Computed values

Na2 O2 Zn1 (space group No. 72) (element: Na, temperature: 600, vacancies: 2) was studied in PET-MAD corrected by r2SCAN, by classical dynamics (remark: perhaps an upper limit), where its log₁₀ of the sodium self-diffusion coefficient (or its upper limit) from molecular dynamics with a DFT-corrected interatomic potential at 600 K with 2% of Na sites vacant equals -5.97 cm²/s.
Within r²SCAN, Ag1 La1 O4 Ti1 (space group No. 129) is found to have a formation energy per atom of -2.8 eV per atom.
Within HSE06, with the vacuum from r2SCAN+rVV10, the (010) facet of Al1 Cu1 S1 Se1 (space group No. 26) is found to have a HSE06 ionization potential of 5.52 eV and an E_vac − E_CBM (HSE06, most stable face) of 3.22 eV.
Within r²SCAN, Ba1 Br2 O6 (space group No. 15) is found to have a formation energy per atom of -0.7 eV per atom. In the lab, it shows a formation enthalpy of -752.7 kJ/mol (compiled standard thermochemical table).
Ru₃Pd/Ru(0001) under −1% strain at 25 °C and 10 Pa was studied in VASP (RPBE) (remark: counted from water less hydrogen), where its O adsorbate energy equals -0.21 eV.
Within PBE, Mg2 Zn4 Zr3 (space group No. 139) is found to have a mass per unit volume of 5.72 g/cm^3, a signed distance to the hull of all other phases (positive above) of 23 meV/atom, an E_coh of 3.10 eV per atom and an electronic DOS g(EF) of 0.44 per eV per atom.
As1 Ba3 O1 (space group No. 62) was studied in r2SCAN+rVV10, where its atomic volume equals 29 Å³/atom.
Within r2SCAN+rVV10, Cl6 Cs2 Ho1 Na1 (space group No. 225) is found to have a mass per unit volume of 3.71 g/cm^3 and a signed distance to the hull of all other phases (positive above) of -31 meV/atom.
Within r²SCAN, GaAs: the GaAs(110) surface with 1 O, 1 S and 2 H added, structure 1f8210 is found to have a net change in energy since the start of -2.07 eV.
Ag1 In1 S8 Sc4 (space group No. 216) was studied in PBEsol, where its net magnetic moment μ equals 0.0 μ_B/atom.
The (011̄5) facet of rhombohedral SmAlO₃ was studied in r²SCAN, where its specific surface energy equals 1.8 J/m^2.
Within r²SCAN, Ba1 O3 Se1 (space group No. 11) is found to have a formation energy per atom of -2.1 eV per atom. As measured, it has a formation enthalpy of -1036.7 kJ/mol (powder, 298 K, solution calorimetry).
Within r2SCAN+rVV10, NaInI2 (space group R-3m) is found to have a mass per unit volume of 4.40 g/cm^3, a signed distance to the hull of all other phases (positive above) of 44 meV/atom and an E_coh of 2.62 eV per atom.
B1 C1 Ni1 Tm1 (space group No. 129) was studied in r²SCAN (remark: 4f levels left out), where its computed band gap Eg equals 0.0 eV.
The (100) surface of AcTe (space group Fm-3m) was studied in r²SCAN, where its specific surface energy equals 0.4 J/m^2.
Within r²SCAN, LiSiBO4 (space group C2221) is found to have an atomic volume of 9 Å³/atom. When LiSiBO4 (I-4) is measured, the volume is 9.29 Å³/atom (diffraction).
Within r2SCAN+rVV10, ordered CuI₀.₇₅Cl₀.₂₅ (space group No. 215) is found to have a mass per unit volume of 5.63 g/cm^3, a signed distance to the hull of all other phases (positive above) of 54 meV/atom and an E_coh of 3.02 eV per atom.
Within r²SCAN, B2 Na1 Nb1 O6 (space group No. 4) is found to have a formation energy per atom of -2.6 eV per atom.
PrAuSi (space group P63/mmc) was studied in r²SCAN, where its atomic volume equals 23 Å³/atom.
Within r²SCAN, interstitial H in C14 YMg2 (space group P63/mmc) is found to have an E_bind (single H interstitial) of 0.58 eV, a volume change on inserting one H atom of 1.0 Å³ and a net spin moment change of the simulation cell after inserting one hydrogen atom of 0.00 μ_B.
Within VASP (PBEsol), MoS₂ with 10^19 niobium dopant atoms per cubic centimetre, synthesized at 1100 °C with the anion share set to 0.75 is found to have a log₁₀ of the hole density in cm⁻³ of 18.46, a log₁₀(solubility/cm⁻³) of 20.92 and a supersaturation Δμ of -1.10 eV.
Within r²SCAN, Li1 Sb1 Sc1 (space group No. 216) is found to have a mass per unit volume of 4.69 g/cm^3, a signed distance to the hull of all other phases (positive above) of 332 meV/atom, an E_coh of 3.27 eV per atom and an electronic DOS g(EF) of 0.50 per eV per atom.
GaSb with 10^18 zinc dopant atoms per cubic centimetre, synthesized at 700 °C with the anion share set to 0.45 was studied in VASP (PBEsol with hybrid band edges) (remark: in holes, at the solubility limit), where its log10 of the doping limit per cubic centimeter equals 20.31.
Within PBE, the (0001) facet of C14 Laves phase ScRe₂ is found to have a specific surface energy of 2.5 J/m^2.
Within r2SCAN+rVV10, MgCu4Sn-type LaMgNi₄ is found to have a mass per unit volume of 7.54 g/cm^3, a signed distance to the hull of all other phases (positive above) of -15 meV/atom, an E_coh of 4.51 eV per atom and an electronic DOS g(EF) of 0.65 per eV per atom.
Within r²SCAN, Li2 S3 Sn1 (space group No. 15) is found to have an optical dielectric constant calculated with r2SCAN of 6.23.
Within PBE, ThRu3B2 (space group P6/mmm) is found to have a mass per unit volume of 11.30 g/cm^3, a signed distance to the hull of all other phases (positive above) of -5 meV/atom, an E_coh of 7.01 eV per atom and an electronic DOS g(EF) of 0.81 per eV per atom.
Nb2Ni3Pt10 (space group C2/m) was studied in PBE, where its computed band gap Eg equals 0.0 eV.
ZnTe with 10^18.85 phosphorus dopant atoms per cubic centimetre, synthesized at 1000 °C with the anion share set to 0.7 was studied in HSE (33% exact exchange) defect and phase energies in mass action, where its supersaturation Δμ equals -0.0825 eV.
cubic NaClO₃ was studied in HSE06, where its computed Eg (direct) equals 7.52 eV.
Within r²SCAN, Al1 C1 O1 Sc1 (space group No. 166) is found to have a mass per unit volume of 3.58 g/cm^3, a signed distance to the hull of all other phases (positive above) of 15 meV/atom and an E_coh of 6.43 eV per atom.
Within RPBE, the (111) surface of ZrRuSb (space group F-43m) is found to have a RPBE molecular adsorption energy of CH₄ of -0.07 eV and a RPBE energy of CH₄ fragments coadsorbed on neighboring sites of -0.57 eV.